Simulation summary

| formula | symmetry | system | method | remark | calculated band-gap energy [eV] | experiment |
|---|---|---|---|---|---|---|
| Ti3W2Si3 | P63/mcm | - | PBE | - | 0.00 | - |
| WRu11 | R32 | - | PBEsol+SOC | - | 0.00 | - |
| Ir₆WNb | #187 | under uniaxial strain of +2% in the [0001] direction | revPBE | - | 0.00 | - |
| wurtzite zinc sulfide | - | -1.5% biaxial (0001) strain at constant perpendicular cell length | HSE06@PBE | - | 3.32 | unstrained ZnS (2H, P63mc): band gap 3.91 eV (2 K, gap at Gamma) |
| InSbSTe₂ | #160 | lattice parameters set to BiSbSTe₂ values | HSEsol | - | 0.00 | - |
| HfCaRb₂Se₄ | #12 | under uniaxial strain of +1.2% in the [100] direction | HSE06@PBE | - | 1.91 | - |
| Na3Ag2Cl5 | C2/m | -0.75% uniaxial strain along [001] | AM05 | - | 2.62 | - |
| LuAP | #74 | - | PBEsol | - | 4.47 | - |
| ZnCdTe₂ | #115 | -3% biaxial (001) strain at constant perpendicular cell length | revTPSS | - | 1.25 | - |
| Ga₂InAlS₆ | #146 | sheared by +3.6% between the [0001] and [11̄00] axes | PBE+D3(BJ) | - | 0.96 | - |
| rock-salt indium nitride | #225 | - | WC | doubtful: the gap is so narrow that the bands may be crossed or inverted | 0.03 | InN (phase not stated): band gap 0.7 eV (typical value) |
| Zn₂MgO₃ | #156 | P3m1 configuration, 33% heteroatomic pairs | PBEsol | - | 1.21 | Zn2MgO3 (alloy, P63mc): band gap 3.99 eV (film, optical transmission) |
| KCsSe | #216 | - | HSE06@PBE | - | 2.73 | - |
| Ti₃SiO₈ | #10 | - | PBEsol | - | 1.42 | - |
| AuCu₂ | #194 | pressurized to 6 GPa | PBEsol | - | 0.00 | - |
| Na2SrSnO4 | P-6m2 | - | PBE+D3(BJ) | - | 0.36 | - |
| yttrium niobate | #65 | pressurized to 12 GPa | GW (G0W0@LDA) | - | 3.92 | YNbO4 (C2/c) at ambient pressure: optical gap 4.4 eV (luminescence excitation spectrum) |
| Ga2AlN3 | P3m1 | - | PBE | - | 2.34 | Ga2AlN3 (alloy, P63mc): band gap 4.09 eV (film, photoluminescence peak) |
| Ti₂ZrHfN₄ | #12 | - | PBEsol | - | 0.00 | - |
| lanthanum yttrium oxide | #156 | (0001) plane strained biaxially by +2% | PBE | - | 3.93 | - |
| KCuZrS3 | Cmcm | +2% biaxial strain in the (100) plane, other dimensions held | TPSS | - | 0.64 | KCuZrS3 (Cmcm): optical gap 1.4 eV (at an unstated temperature, by diffuse reflectance, on a powder) |
| ZrHfSe4 | P-4m2 | - | GW (G0W0@PBEsol) | - | 0.67 | - |
| SnMgLi | #194 | - | PBE+rVV10L | - | 0.00 | - |
| zirconium nitride | #194 | under uniaxial strain of +0.5% in the [0001] direction | PBEsol+SOC | - | 0.00 | unstrained ZrN (NaCl type, Fm-3m): band gap 0 eV (a metal, no gap) |